DFT results

Calculations on BaIr<sub>2</sub>O<sub>6</sub> (P-31m) with MACE-MPA-0 (machine-learned potential) yield an incompressibility of 86 GPa.

Calculations on MgCdPbZnSe4 (I-4) (+2% uniaxial strain along [110]) with r2SCAN yield a lowest optical-branch frequency at the BZ center (negative for an imaginary mode) of 40.91 cm^-1, a ⟨ε<sub>∞</sub>⟩ of 6.306 and a long-wavelength refractive index n<sub>∞</sub> averaged over polarisation directions of 2.511.

With PET-OMat-S (machine-learned potential), we obtain for WRuPtNi (Pmmm) a highest zone-center phonon frequency of the computed cell of 212.5 cm^-1 and an energy of mixing ΔE<sub>mix</sub> (reference states: WRu<sub>2</sub>Ni and WPt<sub>2</sub>Ni, both in space group P4/mmm) of -58.99 meV atom⁻¹.

With r2SCAN+D3(BJ)-ATM, we obtain for Sc4Rh4Te3S (P-43m) a ΔE<sub>f</sub> of -1.19 eV/atom.

With PBEsol, we obtain for MgGa2Se4 (P-42m) a ΔE<sub>f</sub> of -0.74 eV/atom.

With WC, we obtain for ZrTiOSe (P-6m2) a calculated electronic band gap of 0.00 eV.

Calculations on WC-type ZrS (P-6m2) with HISS yield an atomic volume of 17.5 Å3/atom. In experiments on ZrS (P4/nmm), the volume is 19.88 Å³/atom (diffraction).

With PET-MAD-S 1.6+D3(BJ) (machine-learned potential), we obtain for Zn<sub>3</sub>SeTe<sub>2</sub> (I-4m2) a ΔE<sub>f</sub> of -0.65 eV/atom.

Calculations on Sr<sub>2</sub>Pd<sub>2</sub>SbAs (C2/m) with HSE06 (remark: doubtful) yield a density of states within about 0.4 eV of the Fermi energy of 0.413 states/eV per atom.

With PBEsol, we obtain for Sr<sub>5</sub>CaGeO<sub>8</sub> (Immm) a conduction-band effective mass of 0.38 m0.

Calculations on Pt<sub>2</sub>Ni<sub>2</sub>CuRu<sub>3</sub> (Fmmm) with LDA yield a calculated electronic band gap of 0.00 eV.

Calculations on Li5CuO4 (C2/m) (-1.5% biaxial strain in the (100) plane, other dimensions held) with HSE06+BSE yield a lowest direct exciton binding energy of 2.197 eV.

With HSE06, we obtain for Co<sub>4</sub>Ga<sub>3</sub>Ge (P4/mmm) (uniaxial strain ε = -0.5% along [110]) a calculated electronic band gap of 0.00 eV.

With GLLB-SC, we obtain for CaMg<sub>2</sub>Sb<sub>2</sub> (P-3m1) (biaxial ε<sub>∥</sub> = +2%, (0001) plane) a m<sub>h</sub>* (harmonic average over directions) of 0.255 m0.

Calculations on Rb<sub>2</sub>Mg<sub>2</sub>SbBi (P4mm) with r2SCAN (remark: without LO-TO splitting) yield a top zone-centre optical mode of 254 cm^-1.

Calculations on RbTaSI<sub>4</sub> (C2) (with the lattice vectors of RbTaSBr<sub>4</sub>) with HSE06+D3 (remark: doubtful: it relaxed to a cell whose proportions differ from the given one's by over 8%) yield a calculated electronic band gap of 1.85 eV.

With PBEsol, we obtain for BaV<sub>2</sub>P<sub>2</sub> (I4/mmm) a density of states within about 0.2 eV of the Fermi energy of 0.643 states/eV per atom, a shear modulus (VRH average) of 44.45 GPa, an E<sub>VRH</sub> of 114.3 GPa, a second-order elastic constant C<sub>11</sub> of 123.2 GPa, a second-order elastic constant C<sub>12</sub> of 91.74 GPa and a second-order elastic constant C<sub>13</sub> of 59.03 GPa.

With WC, we obtain for ordered Mg<sub>0.25</sub>Zn<sub>0.75</sub>Se (P-43m) a ΔE<sub>f</sub> of -0.75 eV/atom.

Calculations on GeClBr (Pmn2<sub>1</sub>) with LDA (remark: without LO-TO splitting) yield a top zone-centre optical mode of 227 cm^-1.

With OFR2, we obtain for Co<sub>5</sub>Al<sub>3</sub> (Im-3m) a ΔE<sub>f</sub> of -0.41 eV/atom.

With PET-MAD-S 1.6+D3(BJ) (machine-learned potential), we obtain for InGa<sub>2</sub>Al<sub>3</sub>Sb<sub>6</sub> (P3m1) (biaxial ε<sub>∥</sub> = -2%, (11-20) plane) a lowest optical-branch frequency at the BZ center (negative for an imaginary mode) of 26.29 cm^-1.

Calculations on Sr<sub>3</sub>TaVO<sub>8</sub> (R3m) with SevenNet-0 (machine-learned potential) yield a lowest optical-branch frequency at the BZ center (negative for an imaginary mode) of -125.1 cm^-1.

With LDA+U, we obtain for EuMgZnAl (F-43m) (P = 1.5 GPa) an atomic volume of 19.9 Å3/atom.

Calculations on BaRh<sub>2</sub>Sn (R-3m) (uniaxial strain ε = -1.5% along [0001]) with r2SCAN+SOC yield a density of states within about 0.2 eV of the Fermi energy of 0.678 states/eV per atom, a mean Fermi speed of 4.477 10⁵ m/s, an energy difference ΔE with respect to the unstrained lattice of 1.560 meV atom⁻¹ and a σ (uniaxial, tension positive) of -1.297 GPa.